Simulation summary

Crystal, Space group, Case, Theory, Remark, Result, measured
monoclinic Ca2Nb2O7 (calcium pyroniobate), "C2/m, no. 12", -, r2SCAN+D3(BJ), doubtful, mh* (harmonic average over directions) 1.936 m_0, -
tetragonal LaY2Cu, "P4mm, no. 99", -, GGA-PBEsol, -, lowest zone-centre optic mode frequency (negative when imaginary) 70.85 cm⁻¹, -
orthorhombic LiHfNO, "Pmmn, no. 59", -, SevenNet-l3i5 (machine-learned potential), -, lowest zone-centre optic mode frequency (negative when imaginary) 77.66 cm⁻¹, -
CrCoGe, P63/mmc, -, WC, -, theoretical band-gap energy 0.0 eV, -
YRu2Ge2, I4/mmm, -, GGA-PBEsol, -, room-temperature resistivity 21 micro-ohm cm, -
orthorhombic BaZn2Ge2, "Fmmm, no. 69", -, GGA-PBEsol, doubtful: it relaxed to a cell whose proportions differ from the given one's by over 8%, ρph(300 K) in the ab plane 34.45 micro-ohm cm; phonon contribution to the c-axis resistivity at 300 K 53.35 micro-ohm cm; λe-ph 0.392; mean free path of electrons at 300 K 8.543 nm, -
CdTlAsSe, R3m, -, LDA, -, bulk modulus B0 54 GPa, -
tetragonal Fr2NaGaCl5F, "I4mm, no. 107", +5.4% shear strain between [110] and [001], r²SCAN, -, lowest zone-centre optic mode frequency (negative when imaginary) 25.55 cm⁻¹; average high-frequency dielectric constant 2.828; long-wavelength refractive index n∞ averaged over polarisation directions 1.682, -
Ti2Nb2CN3, Amm2, -, HSE06, -, theoretical band-gap energy 0.0 eV, -
cubic TiIrCoAl, "F-43m, no. 216", -, MN12-SX, -, net magnetic moment μ 0.3 μB/atom, -
CuSCO3F3, R-3, -, r2SCAN+rVV10, doubtful: it includes the strain energy of another functional's geometry, formation energy per atom -1.3 eV atom⁻¹, -
monoclinic Sc2InYN4, "Cm, no. 8", -, HSE06, -, theoretical band-gap energy 2.0 eV, -
tetragonal IrCuGa4, "I422, no. 97", -, PET-OMat-S (machine-learned potential), without LO-TO splitting, highest optical phonon frequency at Γ 252 cm⁻¹, -
orthorhombic V2MoO8, "Cmm2, no. 35", +1% uniaxial strain along [100], r²SCAN, -, volume 13 Å³ per atom, unstrained V2MoO8 (Cmm2): volume = 13.18 Å³/atom (diffraction)
wurtzite magnesium telluride, -, -2% uniaxial strain along [11-20], GGA-PBEsol, -, "elastic strain energy 1.375 meV per atom; σ (uniaxial, tension positive) -0.665 GPa", -
Be2SSe, I-42d, at 5 GPa, GGA-PBEsol, -, "lowest zone-centre optic mode frequency (negative when imaginary) 154.8 cm⁻¹; κl,avg (300 K) 72.35 W/m·K; κph(300 K) perpendicular to the c axis 71.50 W/m·K; lattice thermal conductivity parallel to c (300 K) 74.06 W/m·K; mean phonon thermal conductivity κph at 300 K, excluding phonon-isotope scattering 96.32 W/m·K", -
orthorhombic KBaI3, "Cmcm, no. 63", -, GGA-PBEsol, -, average electron effective mass 0.72 m_0, -
Ta7Pt, I4/mmm, -, BLYP, -, volume 18 Å³ per atom, -
rhombohedral Ba2SbCl, "R-3m, no. 166", -, PBE0@PBE, -, theoretical minimum direct band gap 2.182 eV, -
ZnPbAsSb, Cc, -, r²SCAN, -, volume 30 Å³ per atom, -
glaserite-type K3LuV2O8, -, -, r2SCAN+D3(BJ)-ATM, -, theoretical minimum direct band gap 3.891 eV, -
monoclinic BiSO3F, "P21/m, no. 11", -, GGA-PBEsol, -, formation energy per atom -1.5 eV atom⁻¹, -
CsCl-type IrGa, -, -, PET-OMAD-S (machine-learned potential), -, volume 14 Å³ per atom, volume = 13.55 Å³/atom (diffraction)
trigonal Al2NP, "P3m1, no. 156", -, GGA-PBEsol, -, bulk modulus B0 117 GPa, -